{"compound": "Li₂CuHgSb₂", "space_group": "P3m1, #156", "system": "1:1 superlattice", "method": "SevenNet-0 (machine-learned potential)", "mean atomic volume [Å3/atom]": 21.2}
{"compound": "In₂IBr", "space_group": "Amm2, #38", "system": "3:3 superlattice", "method": "PET-OMat-S+D3(BJ) (machine-learned potential)", "mean atomic volume [Å3/atom]": 33.7}
{"compound": "PtAu", "space_group": "P4/mmm, #123", "system": "1:1 superlattice", "method": "PBE", "mean atomic volume [Å3/atom]": 16.7}
{"compound": "hcp Ni", "space_group": "P6₃/mmc, #194", "method": "PBE", "mean atomic volume [Å3/atom]": 10.9, "lab value": "Ni (Fm-3m): volume 10.94 Å³/atom (293 K, diffraction)"}
{"compound": "HfCo2Ge", "space_group": "P4/mmm", "method": "MACE-MPA-0 (machine-learned potential)", "mean atomic volume [Å3/atom]": 14.0}
{"compound": "chalcopyrite ZnSnAs₂", "method": "PET-MAD-S 1.6 (machine-learned potential)", "mean atomic volume [Å3/atom]": 25.3, "lab value": "volume 25.04 Å³/atom (diffraction)"}
{"compound": "Ru₂ZnSn", "space_group": "P4/mmm, #123", "method": "PET-OMat-S (machine-learned potential)", "mean atomic volume [Å3/atom]": 15.3}
{"compound": "VCrS4", "space_group": "I-4", "system": "1 + 1 superlattice", "method": "MACE-MPA-0 (machine-learned potential)", "mean atomic volume [Å3/atom]": 24.0}
{"compound": "V₃Mn₃Sn₂", "space_group": "P6̄m2, #187", "method": "PBEsol", "mean atomic volume [Å3/atom]": 14.1}
{"compound": "CuIr", "space_group": "P4/mmm, #123", "system": "1:1 superlattice", "method": "PET-OMAD-S (machine-learned potential)", "mean atomic volume [Å3/atom]": 12.9}
{"compound": "HfSn₃Se₄S₄", "space_group": "R3̄m, #166", "system": "2:2 superlattice", "method": "MACE-MPA-0 (machine-learned potential)", "mean atomic volume [Å3/atom]": 26.0}
{"compound": "LiAg₃", "space_group": "I4/mmm, #139", "method": "PET-MAD-S 1.6 (machine-learned potential)", "mean atomic volume [Å3/atom]": 16.6}